| Crystal | Symmetry | Case | Functional | Remark | Result | experiment |
|---|---|---|---|---|---|---|
| InNbO4 | P2/c | +0.5% uniaxial strain along [010] | PET-OMat-S (machine-learned potential) | - | energy difference ΔE with respect to the unstrained lattice 0.148 meV atom⁻¹; applied uniaxial stress (σ > 0 for tension) 0.727 GPa | - |
| La2FeTe | R-3m | on the lattice of La2GaTe | LAK | - | mean density of states in a window of roughly ±0.2 eV centred on EF 0.383 states/eV per atom; mean Fermi velocity ⟨vF⟩ 2.305 10⁵ m/s; spin polarization ratio near the Fermi energy -44.44 %; max. atomic spin moment ms 2.696 μB | - |
| C5H5NO3 | Pnma | at 4 GPa | SevenNet-0+D3(BJ) (machine-learned potential) | - | minimum optical phonon frequency ω_min at the Γ point (imaginary modes negative) -71.48 1/cm | - |
| trigonal Re2VS4Te2 | P3m1 | - | r²SCAN+D3(BJ) | - | magnetization M 0.16 μ_B/atom | - |
| C6H2B2Cl2Se4 | P-1 | - | BEEF-vdW | doubtful | mh* (harmonic average over directions) 3.170 m0 | - |
| orthorhombic ordered Ga0.5Al0.5P0.5Sb0.5 | Pmc21 | - | PET-OMat-S (machine-learned potential) | - | Debye temperature derived from elastic moduli 328.8 K | - |
| hexagonal Mo4AuGeC2 | P-6m2 | -2.4% uniaxial strain parallel to [11-20] | DFT-r2SCAN | - | average volume per atom 13.5 Å³ per atom | - |
| triclinic C24H18N6 | P-1 | biaxially strained by +2.4% in the (010) plane | r²SCAN+D3(BJ) | - | average volume per atom 9.9 Å³ per atom | unstrained C24H18N6 (P-1): volume 10.20 Å³/atom (298 K, diffraction) |
| triclinic zinc copper aluminum selenide ZnCu2Al2Se6 | P1 | - | DFT (LDA) | - | mean density of states in a window of roughly ±0.4 eV centred on EF 0.466 states/eV per atom | - |
| Ba2ZnSeO6 | Fm-3m | +2.4% uniaxial strain along [001] | HSEsol | - | calculated minimum vertical band gap 1.037 eV | - |
| tetragonal intermetallic Ti4CoAg8Al3 | P4/mmm | pressurized to 8 GPa | HSEsol | - | calculated energy gap 0.00 eV | - |
| monoclinic Pb3Cd3SeTe5 | Cm | - | DFT-PBEsol | - | formation enthalpy -0.32 eV/atom | - |